Computed values

- MgHg4Te5 (R3m): HSE06 calculated lowest direct band-gap energy E_dir 0.281 eV
- Sr3AsBi (Pmmn), (100) face, film thickness 9.6 Å: sX-LDA calculated lowest direct band-gap energy E_dir 0.581 eV
- ZnSeF (C2), (100) face, film thickness 10.2 Å: HSEsol calculated lowest direct band-gap energy E_dir 2.192 eV
- Rb2CaSn2Se4 (C2/m), (010) surface, 8.3 Å film: HSE06 calculated lowest direct band-gap energy E_dir 1.804 eV
- CdZnS2 (Pmn2_1), (110) face, film thickness 13.7 Å: HSE06 calculated lowest direct band-gap energy E_dir 2.770 eV
- InScO3 (R3m), (11-20) face, film thickness 3.4 Å: r²SCAN calculated lowest direct band-gap energy E_dir 2.603 eV
- AuTlBr4 (C2/m): SG4 calculated lowest direct band-gap energy E_dir 0.823 eV
- Ag2Ga2SSe3 (C2), (100) face, film thickness 16.3 Å: HSE06 calculated lowest direct band-gap energy E_dir 2.111 eV
- MgPb2S3 (P-3m1), (11-20) surface, 12.0 Å film: HISS (remark: doubtful: the cells may differ in a second way, such as a distortion that only some of them made, so their differences needn't come from the stated change) calculated lowest direct band-gap energy E_dir 2.542 eV
- InGaAl3P5 (Imm2): sX-LDA calculated lowest direct band-gap energy E_dir 1.886 eV
- In4GaP4As (Imm2), (100) surface, 8.2 Å film: HSEsol calculated lowest direct band-gap energy E_dir 1.770 eV
- BaNCOI (Pnma): TM calculated lowest direct band-gap energy E_dir 4.630 eV
- alpha-CaF2, (311) face, film thickness 11.4 Å: vdW-DF3-opt2 calculated lowest direct band-gap energy E_dir 5.552 eV; vs expt.: bulk CaF2 (fluorite, Fm-3m): smallest direct gap 11.7 eV (single crystal, Γ15-Γ1 interband transition, above exciton peak, reflection spectra)
- RbCl2F (P4/mmm), (110) face, film thickness 14.0 Å: r2SCAN+rVV10 calculated lowest direct band-gap energy E_dir 2.778 eV
- TiSnPtSe6 (P312), isolated sheet, thickness of 4 layers: HSE06 calculated lowest direct band-gap energy E_dir 1.288 eV
- SrAsH (P2_1/m), (110) face, film thickness 15.8 Å: HISS calculated lowest direct band-gap energy E_dir 1.714 eV
- PbZrF6, (110) slab, thickness: approx. 9 Å: LDA calculated lowest direct band-gap energy E_dir 5.148 eV
- WTiO4 (P2_12_12), (010) face, film thickness 9.9 Å: HSE06 calculated lowest direct band-gap energy E_dir 1.388 eV
- K5H3F2 (C2/m), (010) face, film thickness 3.8 Å: r²SCAN calculated lowest direct band-gap energy E_dir 3.265 eV
- GaAl4PAs4 (Cm): HSE06 calculated lowest direct band-gap energy E_dir 2.079 eV
- SrLaGaO4 (I4mm): HSE12 calculated lowest direct band-gap energy E_dir 5.524 eV
- W2MoS4Te2 (Cm): HSE06+D3 calculated lowest direct band-gap energy E_dir 1.930 eV
- HfNH (F-43m), (110) face, film thickness 5.2 Å: HSE06 calculated lowest direct band-gap energy E_dir 2.194 eV
- MgCdTe2 (Pmn21): HSE06 calculated lowest direct band-gap energy E_dir 2.288 eV
- BiSeBr (P6_3mc), isolated sheet, 1L: rev-vdW-DF2 calculated lowest direct band-gap energy E_dir 1.983 eV; vs expt.: BiSeBr (Pnma): smallest direct gap 1.54 eV (film, room-temperature photoluminescence peak)
- LiSn3BiTe5, (11-20) slab, ~9 Å thick, indexed on the ordered crystal's axes, outermost Sn replaced by Ge: HSE03 calculated lowest direct band-gap energy E_dir 0.793 eV
- Cs2TeCl4Br2 (I4/mmm), (100) surface, 7.5 Å film: HSE06 calculated lowest direct band-gap energy E_dir 3.570 eV
- Al2B2N3As (Cm), (010) face, film thickness 5.3 Å: HSE12s+SOC calculated lowest direct band-gap energy E_dir 2.643 eV
- CdBr2 (R-3m), sheet, 2 layers: optB86b-vdW calculated lowest direct band-gap energy E_dir 3.012 eV
- AgAt (F-43m), (110) face, film thickness 11.7 Å: HISS (remark: doubtful: the cells may differ in a second way, such as a distortion that only some of them made, so their differences needn't come from the stated change) calculated lowest direct band-gap energy E_dir 2.018 eV
- Li2SiO3 (Cmc2_1), (110) face, film thickness 14.0 Å: HSE06@PBE calculated lowest direct band-gap energy E_dir 5.947 eV
- CdSnO3 (R3c), (11-20) face, film thickness 5.5 Å: PBEsol calculated lowest direct band-gap energy E_dir 0.990 eV; vs expt.: bulk CdSnO3 (Pnma): band gap 3.0 eV (powder)